Simulation summary

Q: What does MACE-MPA-0 (machine-learned potential) give for TiSiC2 (P63mc) (-0.8% uniaxial strain along [0001])?
A: The volume is 11.5 Å³/atom.

Task: estimate the PBE result for SnSe2 (I-42d).
Answer: volume 34.5 Å³/atom
Experiment gives SnSe2 (P-3m1) a volume of 25.74 Å³/atom (diffraction).

Task: estimate the PBEsol result for Sc2YN3 (P-3m1, no. 164).
Answer: volume 12.2 Å³/atom

Q: What does PET-OMat-S (machine-learned potential) give for Pt2PdNiSi4 (Pm) (+2% biaxial strain in the (001) plane)?
A: The volume is 14.8 Å³/atom.

Q: What does MACE-MPA-0+D3(BJ) (machine-learned potential) give for ZnSr3O4 (Pm-3m, no. 221)?
A: The volume is 15.6 Å³/atom.

Task: estimate the PET-MAD-S 1.6 (machine-learned potential) result for Cd4SSe2Te (Pm).
Answer: volume 29.4 Å³/atom

Q: What does PET-OMat-S (machine-learned potential) give for CdS (P63/mmc) (+2% biaxial strain in the (11-20) plane)?
A: The volume is 21.6 Å³/atom.
In the lab, unstrained CdS (F-43m) shows a volume of 24.81 Å³/atom (diffraction).

Task: estimate the PET-OMat-S (machine-learned potential) result for TiHfPb2O6 (P4mm, no. 99) (15 GPa).
Answer: volume 12.5 Å³/atom